{"formula": "epsilon-Ti2N", "xc": "HSE12", "electronic density of states near the Fermi level (within about 0.4 eV) [states/eV per atom]": 0.312}
{"formula": "full-Heusler HfNi2Sn", "xc": "r²SCAN+rVV10", "electronic density of states near the Fermi level (within about 0.4 eV) [states/eV per atom]": 0.518}
{"formula": "YRhAl5", "sg": "No. 123", "xc": "DFT (LDA)", "remark": "doubtful", "electronic density of states near the Fermi level (within about 0.4 eV) [states/eV per atom]": 0.252}
{"formula": "tetragonal Pt2Si", "case": "point defect Cu_Si, 1 in 8", "xc": "DFT (r2SCAN)", "remark": "doubtful: the cell's symmetry or starting geometry may have kept it from a lower structure", "electronic density of states near the Fermi level (within about 0.4 eV) [states/eV per atom]": 0.258}
{"formula": "Fe6IrGa", "sg": "No. 166", "xc": "DFT (r2SCAN)", "electronic density of states near the Fermi level (within about 0.4 eV) [states/eV per atom]": 0.507, "spin polarization around the Fermi energy [%]": -26.05, "largest single-site spin moment (m_max) [μB]": 2.874}
{"formula": "La8Pt4Pd12Al15Ni", "sg": "I-4m2", "xc": "DFT-PBEsol", "electronic density of states near the Fermi level (within about 0.4 eV) [states/eV per atom]": 0.729}
{"formula": "Ba2ScP2", "sg": "C2/c", "xc": "HSE03", "electronic density of states near the Fermi level (within about 0.4 eV) [states/eV per atom]": 0.557}
{"formula": "A15 Ta3Au", "case": "point defect Hf_Ta, 1 in 24", "xc": "optB88-vdW", "remark": "doubtful: the average over energy may be far from the value at the Fermi level itself, and can even change the other way", "electronic density of states near the Fermi level (within about 0.4 eV) [states/eV per atom]": 1.094}
{"formula": "MnCoGe", "sg": "No. 157", "xc": "DFT-PBEsol", "electronic density of states near the Fermi level (within about 0.4 eV) [states/eV per atom]": 0.675, "spin polarization around the Fermi energy [%]": -29.11, "largest single-site spin moment (m_max) [μB]": 3.130, "measured": "MnCoGe (hexagonal Ni2In-type, P63/mmc): ordered moment = 2.4 μB (for Mn, NMR)"}
{"formula": "La5Ge2Te", "sg": "Fmmm", "xc": "hybrid DFT (HSE06)", "electronic density of states near the Fermi level (within about 0.4 eV) [states/eV per atom]": 0.912}
{"formula": "Ca2RhAgN", "sg": "P4/mmm", "case": "Cd substituting for Ca, 1 in 12", "xc": "r²SCAN+D3(BJ)-ATM", "electronic density of states near the Fermi level (within about 0.4 eV) [states/eV per atom]": 0.358}
{"formula": "Ir21AlCd2", "sg": "No. 71", "xc": "LDA+SOC", "electronic density of states near the Fermi level (within about 0.4 eV) [states/eV per atom]": 0.899}
{"formula": "SrLaIr2Ga2", "sg": "No. 164", "xc": "r²SCAN+SOC", "electronic density of states near the Fermi level (within about 0.4 eV) [states/eV per atom]": 0.561}
{"formula": "Y8BTe4Se3", "sg": "No. 166", "case": "point defect I_Te (site 1 of 2), 1 in 8", "xc": "DFT (LDA)", "electronic density of states near the Fermi level (within about 0.4 eV) [states/eV per atom]": 0.393}
{"formula": "TiHfTaSe6", "sg": "P1", "case": "neutral Se vacancy (next to 2 Hf and 1 Ta), 36-atom cell", "xc": "rev-vdW-DF2", "electronic density of states near the Fermi level (within about 0.4 eV) [states/eV per atom]": 0.428}
{"formula": "Ti3CuAl2", "sg": "No. 10", "xc": "r²SCAN+D3(BJ)-ATM", "electronic density of states near the Fermi level (within about 0.4 eV) [states/eV per atom]": 0.895}
{"formula": "Sc4AgZn5", "sg": "No. 123", "case": "neutral point defect H_i, 40-atom cell", "xc": "DFT-PBEsol", "electronic density of states near the Fermi level (within about 0.4 eV) [states/eV per atom]": 0.648}
{"formula": "Mn12Ge5", "sg": "No. 155", "case": "neutral point defect V_Mn (9-fold site), 34-atom cell", "xc": "DFT (r2SCAN)", "electronic density of states near the Fermi level (within about 0.4 eV) [states/eV per atom]": 0.662, "spin polarization around the Fermi energy [%]": -46.52, "total magnetization of the cell [μB]": 80.32, "largest single-site spin moment (m_max) [μB]": 3.860}
{"formula": "SrHf7C8", "sg": "No. 123", "case": "far pair", "xc": "DFT (r2SCAN)", "electronic density of states near the Fermi level (within about 0.4 eV) [states/eV per atom]": 0.272}
{"formula": "CuCd6InO8", "sg": "No. 111", "case": "neutral point defect V_O (next to 3 Cd and 1 In), 32-atom cell", "xc": "BLYP", "electronic density of states near the Fermi level (within about 0.4 eV) [states/eV per atom]": 0.408, "spin polarization around the Fermi energy [%]": -7.66, "total magnetization of the cell [μB]": 0.160, "largest single-site spin moment (m_max) [μB]": 0.109}
{"formula": "monoclinic BaIrO3", "sg": "No. 12", "case": "point defect In_Ir (site 3 of 4), 1 in 6", "xc": "DFT (r2SCAN)", "electronic density of states near the Fermi level (within about 0.4 eV) [states/eV per atom]": 0.368, "spin polarization around the Fermi energy [%]": -25.78, "total magnetization of the cell [μB]": 3.914, "largest single-site spin moment (m_max) [μB]": 0.750}
{"formula": "Sc2HfIr9", "sg": "No. 123", "xc": "DFT (r2SCAN)", "electronic density of states near the Fermi level (within about 0.4 eV) [states/eV per atom]": 0.843}
{"formula": "WC-type MoN", "sg": "P-6m2", "case": "Sc substituting for Mo, 25% Sc", "xc": "r²SCAN+SOC", "electronic density of states near the Fermi level (within about 0.4 eV) [states/eV per atom]": 0.269}
{"formula": "In4N2PSb", "sg": "No. 38", "case": "point defect Ru_Sb, 1 in 4", "xc": "hybrid DFT (HSE06)", "electronic density of states near the Fermi level (within about 0.4 eV) [states/eV per atom]": 0.113}